First-principles data

According to GGA-PBE, Pb2BiTaO6 (P4/mmm) has a D_calc of 9.505 g cm⁻³, a ⟨dNN⟩ of 2.243 Å, a unit cell dimension a of 4.279 Å, a unit-cell edge length c of 8.590 Å and an average Pb-site bond length (12 nearest neighbors) of 3.035 Å.

At the vdW-DF-cx level, Au2PbP2 (Cmcm) (-1.5% biaxial strain in the (001) plane) shows a density of states within about 0.2 eV of the Fermi energy of 0.338 states/eV per atom, a ΔE vs. the undeformed cell of 5.423 meV atom⁻¹ and an average of the two in-plane principal stresses (tension taken as positive) of -2.847 GPa.

In the lab, GaAs (F-43m) shows a shear modulus of 46.6 GPa, a Young's modulus of 117 GPa, a C11 of 119 GPa (cubic, 298 K), a C12 of 53.8 GPa (zinc blende, 300 K) and a C44 of 59.4 GPa (zinc blende, 300 K). According to r2SCAN meta-GGA, cubic GaAs has a polycrystalline shear modulus in the Voigt-Reuss-Hill approximation of 47.02 GPa, an isotropic Young's modulus in the Voigt–Reuss–Hill (VRH) scheme of 116.4 GPa, an elastic tensor component C11 of 118.3 GPa, an elastic tensor component C12 of 51.96 GPa and an elastic tensor component C44 of 59.43 GPa.

At the MACE-MPA-0 (machine-learned potential) level, FeCoPt (C2/m) shows a minimum optical phonon frequency ω_min at the Γ point (imaginary modes negative) of 82.81 cm⁻¹.

According to GGA-PBE, ordered Sn0.5Ge0.1Si0.4 (R3m) (ε_biax = +1% in the (11-20) plane) has a density of states within about 0.2 eV of the Fermi energy of 0.183 states/eV per atom.

At the rev-vdW-DF2 level, CuCrNI (R3m) (at 1 GPa) (remark: not the ground state) shows a unit cell dimension a of 3.416 Å, a unit-cell edge length c of 20.42 Å, a D_calc of 6.192 g cm⁻³, a ⟨dNN⟩ of 2.121 Å, a min. Cu–1NN distance of 1.910 Å and a longest center-to-vertex distance in the Cu coordination polyhedron of 1.910 Å.

According to GGA-PBEsol, a nanosheet of MnBi2S4 (in-plane εxx = εyy = -0.5%) has an ionization potential (IP) of 5.47 eV.

At the r2SCAN meta-GGA level, Ti2NbGe6 (C222) (-3% biaxial strain in the (010) plane, other dimensions held) shows a ⟨dNN⟩ of 2.593 Å, a min. Ge–1NN distance of 2.584 Å and a longest center-to-vertex distance in the Ge coordination polyhedron of 2.857 Å.